{"formula": "TiMo2Al2", "sg": "P4/mbm, no. 127", "xc": "DFT-PBEsol", "lowest zone-center optical phonon frequency (negative if imaginary) [cm-1]": 39.77, "300 K lattice-scattering resistivity in the basal plane [μΩ-cm]": 86.35, "ρc (phonon-limited, 300 K) [μΩ-cm]": 52.18, "electron-phonon coupling constant λ": 0.376, "mean free path of electrons at 300 K [nm]": 4.151}
{"formula": "calcium orthostannate", "sg": "Pbam, no. 55", "case": "-1.5% biaxial strain in the (001) plane", "xc": "DFT-PBEsol", "energy difference ΔE with respect to the unstrained lattice [meV/atom]": 4.717, "average in-plane normal stress (+ tensile, − compressive) [GPa]": -3.953}
{"formula": "NaLiTa2S4", "sg": "P-3m1, no. 164", "case": "-1% biaxial strain in the (0001) plane", "xc": "DFT-HSE06", "remark": "without LO-TO splitting", "highest optical phonon frequency at Γ [cm-1]": 438}
{"formula": "Cd6Zn2SSe7", "sg": "P3m1, no. 156", "case": "+3% biaxial strain in the (0001) plane", "xc": "Stillinger-Weber (force field)", "volume per atom [Å^3/atom]": 27.0}
{"formula": "B4N2PAs", "sg": "P3m1, no. 156", "case": "+2.25% shear strain between [11-20] and [0001]", "xc": "PET-MAD-S 1.6 (machine-learned potential)", "remark": "without LO-TO splitting", "highest optical phonon frequency at Γ [cm-1]": 1007}
{"formula": "ThOHF", "sg": "R-3m, no. 166", "xc": "r2SCAN+D4", "volume per atom [Å^3/atom]": 12.9}
{"formula": "Pb3SnSe4", "sg": "R-3m, no. 166", "case": "-3% biaxial strain in the (0001) plane", "xc": "DFT-r2SCAN", "remark": "without LO-TO splitting", "highest optical phonon frequency at Γ [cm-1]": 164}
{"formula": "Mo2Ge", "sg": "P-31m, no. 162", "xc": "DFT-r2SCAN", "density of electronic states g(E) within roughly 0.4 eV on either side of the Fermi level [states/eV per atom]": 0.513}
{"formula": "magnesium molybdate", "sg": "C2/c, no. 15", "xc": "DFT-r2SCAN", "remark": "without LO-TO splitting", "highest optical phonon frequency at Γ [cm-1]": 887}
{"formula": "Th4N4BrF3", "sg": "I4mm", "xc": "DFT-r2SCAN", "calculated bandgap [eV]": 3.00}
{"formula": "SrAsH", "sg": "P2_1/m, no. 11", "case": "+1.6% biaxial strain in the (010) plane", "xc": "TASK", "calculated bandgap [eV]": 1.63}
{"formula": "FeRhSi2", "sg": "P4/mmm, no. 123", "case": "on the lattice of FeCoSi2", "xc": "DFT-HSE06", "remark": "without LO-TO splitting", "highest optical phonon frequency at Γ [cm-1]": 440}
{"formula": "germanium diarsenide", "sg": "Pa-3, no. 205", "xc": "DFT-PBEsol", "remark": "without LO-TO splitting", "highest optical phonon frequency at Γ [cm-1]": 246}
{"formula": "AlBNP", "sg": "Pmm2, no. 25", "case": "-2% biaxial strain in the (010) plane", "xc": "DFT-HSE06", "volume per atom [Å^3/atom]": 10.8}
{"formula": "Ag3As11", "sg": "Cm, no. 8", "case": "+2% biaxial strain in the (001) plane, other dimensions held", "xc": "DFT-PBEsol", "energy difference ΔE with respect to the unstrained lattice [meV/atom]": 5.684}
{"formula": "NaAgLiSb", "sg": "P6_3mc, no. 186", "case": "-0.5% biaxial strain in the (0001) plane", "xc": "DFT-HSE06", "calculated lowest direct bandgap [eV]": 0.345, "energy difference ΔE with respect to the unstrained lattice [meV/atom]": 0.343, "average in-plane normal stress (+ tensile, − compressive) [GPa]": -0.458}
{"formula": "Ga2AlN2P", "sg": "Imm2, no. 44", "xc": "DFT-PBEsol", "G_Hill [GPa]": 78.85, "Young's modulus (Voigt–Reuss–Hill average) [GPa]": 199.0, "VRH Poisson's ratio": 0.262, "estimated Vickers hardness (empirical correlation) [GPa]": 11.91, "aggregate compressional wave velocity VP [km s⁻¹]": 7.319, "speed of sound (shear waves, polycrystal) [km s⁻¹]": 4.158}
{"formula": "AgIr7", "sg": "P4/mmm, no. 123", "xc": "DFT-HSE06", "remark": "without LO-TO splitting", "highest optical phonon frequency at Γ [cm-1]": 212}
{"formula": "CsLiGeF6", "sg": "P312, no. 149", "case": "+3% biaxial strain in the (0001) plane", "xc": "HISS", "calculated bandgap [eV]": 9.62}
{"formula": "Ti2RuAgAl2", "sg": "P-6m2, no. 187", "xc": "PBEsol+SOC", "remark": "doubtful: it includes the strain energy of another functional's geometry", "formation enthalpy [eV/atom]": -0.38}
{"formula": "K2CdSiSe4", "sg": "I-42m, no. 121", "xc": "SCAN", "calculated bandgap [eV]": 2.87}
{"formula": "Li2ZnCl2Br2", "sg": "Cmmm, no. 65", "xc": "DFT-HSE06", "lowest zone-center optical phonon frequency (negative if imaginary) [cm-1]": 64.41}
{"formula": "WMoS4", "sg": "P-6m2", "xc": "r2SCAN0", "calculated bandgap [eV]": 2.11, "experiment": "WMoS4 (alloy, P63/mmc): band gap 1.4 eV (photoluminescence at ambient conditions)"}
{"formula": "MnInNO", "sg": "Pmc21", "case": "on the lattice of MgInNO", "xc": "DFT-r2SCAN", "net magnetic moment μ [Bohr magnetons per atom]": 1.23}
{"formula": "TaMo8", "sg": "I4/mmm, no. 139", "xc": "MACE-MPA-0 (machine-learned potential)", "volume per atom [Å^3/atom]": 16.0}
{"formula": "nickel stannate", "sg": "R-3, no. 148", "case": "-2.25% uniaxial strain along [11-20]", "xc": "DFT-r2SCAN", "lowest zone-center optical phonon frequency (negative if imaginary) [cm-1]": 148.0}
{"formula": "Mo5IrAl2", "sg": "P-4m2, no. 115", "xc": "DFT-HSE06", "calculated bandgap [eV]": 0.00}
{"formula": "K2TlVSe4", "sg": "I-42m", "case": "+2% uniaxial strain along [001], other dimensions held", "xc": "PET-OMat-S+D3(BJ) (machine-learned potential)", "lowest zone-center optical phonon frequency (negative if imaginary) [cm-1]": 38.82}
{"formula": "RhAsTe", "sg": "Pmn21", "xc": "PET-OMAD-S (machine-learned potential)", "bulk modulus B0 [GPa]": 120}
{"formula": "hexagonal close-packed ruthenium", "case": "-3% uniaxial strain along [11-20]", "xc": "DFT-HSE06", "remark": "doubtful", "energy difference ΔE with respect to the unstrained lattice [meV/atom]": 24.95}
{"formula": "Tl2CdZnF6", "sg": "P4/mmm, no. 123", "xc": "DFT-r2SCAN", "remark": "without LO-TO splitting", "highest optical phonon frequency at Γ [cm-1]": 492}
{"formula": "Sn2PbSiO8", "sg": "Cmm2, no. 35", "xc": "PET-OMAD-S (machine-learned potential)", "bulk modulus B0 [GPa]": 190}